## hcp K [No. 194]
r2SCAN results
bulk modulus: 4 GPa
experimental value: K (phase not stated): bulk modulus = 3.2 GPa (measurement temperature between 1 and 300 K)

## Zr3Sn [No. 221]
HISS results
volume: 22.3 Å³/atom
experimental value: Zr3Sn (Pm-3n): volume = 22.31 Å³/atom (diffraction)

## cubic perovskite BaMoO3 [Pm-3m]
WC results
density of states within about 0.2 eV of the Fermi level: 0.368 states/eV per atom

## Ir2In2B [No. 71]
HSE12 results
theoretical band gap: 0.00 eV

## PNO2F6 [No. 65], at a pressure of 0.5 GPa
r2SCAN+D3(BJ) results
remark: doubtful: two programs disagree under rVV10
volume: 11.3 Å³/atom

## BaCaCdAs2 [No. 36]
r2SCAN results
lowest optical phonon at the zone centre (negative if imaginary): 59.58 cm⁻¹
mean lattice thermal conductivity at 300 K: 1.927 W/(m K)
mean lattice thermal conductivity at 300 K with a single isotope of each element: 1.937 W/(m K)

## BaCaPtGa [No. 160]
WC results
remark: doubtful
mean Fermi velocity: 3.298 10⁵ m/s

## TiPd2Sn [No. 123]
PBEsol results
bulk modulus: 146 GPa

## GeBi2Te4 [R-3m], -1.5% uniaxial strain along [1-100]
r2SCAN+rVV10 results
volume: 32.3 Å³/atom
experimental value: unstrained GeBi2Te4 (R-3m): volume = 29.61 Å³/atom (diffraction)

## Cd3S2Te [No. 186]
PBEsol+D3(BJ) results
theoretical band gap: 0.00 eV

## IrCuAl3 [I4mm]
optB88-vdW results
formation energy: -0.41 eV/atom

## CuAl [No. 221], (001) in-plane biaxial strain of +2.4%, no out-of-plane cell relaxation
EAM (force field) results
lowest optical phonon at the zone centre (negative if imaginary): 285.2 cm⁻¹

## ZnAlSbTe [No. 160]
PET-OMat-S (machine-learned potential) results
remark: without LO-TO splitting
highest zone-center phonon: 306 cm-1

## YCuSnSe2S [No. 9], biaxially strained by -1.2% in the (100) plane
PBEsol results
remark: without LO-TO splitting
highest zone-center phonon: 273 cm-1

## LaNbO4 [No. 36]
r2SCAN results
lattice constant a: 3.947 Å
lattice constant b: 14.64 Å
lattice constant c: 5.682 Å
density: 5.985 g/cm³
mean distance to the nearest neighbour: 2.016 Å
mean distance from La to its 9 nearest neighbours: 2.615 Å
experimental value: LaNbO4 (monoclinic, C2/c): density = 5.906 g/cm³ (powder, X-ray density, XRD unit cell)

## Al4BNPAs3 [No. 8]
r2SCAN results
remark: doubtful: the gap is so narrow that the bands may be inverted
hole mass (harmonic mean over directions): 0.459 m_e